Compound, Symmetry, System, lab value, Functional, Result
CoZnInGa, P42nm, "(111) surface, no spin", -, r²SCAN, specific surface energy 1.13 J/m²
Cs6O, Fd-3m, "wavelength: 633, thickness: 10", -, "r²SCAN, from the optical spectrum", ħω_p (Drude) 1.47 eV
Mo2Se3S, P-6m2, -, -, r²SCAN+rVV10, E_f -0.81 eV atom⁻¹
Mn2Fe3Ni3, R-3m, -, -, r²SCAN, D_calc 7.84 g cm⁻³; energy relative to the most stable decomposition products 57 meV/atom; cohesive energy 4.42 eV atom⁻¹; density of states at the Fermi level 0.77 per eV per atom
NdAc3Be4O10, P1, -, -, r²SCAN, electronic part of the relative permittivity (ε_el) 4.05; min ω_opt(Γ) 51 cm^-1; highest phonon frequency at Γ with the non-analytical term correction 907 cm^-1; average frequency ω_avg of the polar lattice vibrations 81 cm^-1
Zn(IO3)2, P21/c, -, "Zn(IO3)2 (P21): band gap = 3.9 eV (powder, optical absorption edge)", r²SCAN+rVV10, calculated band gap 3.69 eV
Cd2ZnSe3, Imm2, -, "Cd2ZnSe3 (alloy, P63mc): thermal conductivity = 2.449 W/(m K) (295 K, photopyroelectric diffusivity and effusivity)", r²SCAN+rVV10, "BTE-calculated LTC along the a axis at 300 K using r2SCAN 5.53 W m⁻¹ K⁻¹; κ_L along b at 300 K (r2SCAN, phonon BTE) 4.71 W m⁻¹ K⁻¹; lattice contribution to the c-axis thermal conductivity at 300 K from Boltzmann transport theory at the r2SCAN level 5.00 W m⁻¹ K⁻¹; κ-weighted median phonon MFP (r2SCAN, BTE, 300 K) 129.9 nm; isotropic average of the lattice thermal conductivity tensor at 300 K without isotopic disorder (phonon Boltzmann equation, r2SCAN meta-GGA) 5.16 W m⁻¹ K⁻¹; 4ph scattering rate Γ_4ph normalised by the total rate for heat-carrying modes at 300 K (BTE with r2SCAN force constants) 24.6 %"
In2GaN3, Cmc21, -, -, r²SCAN+rVV10, modulus of rigidity (G) 71 GPa; Young modulus 185 GPa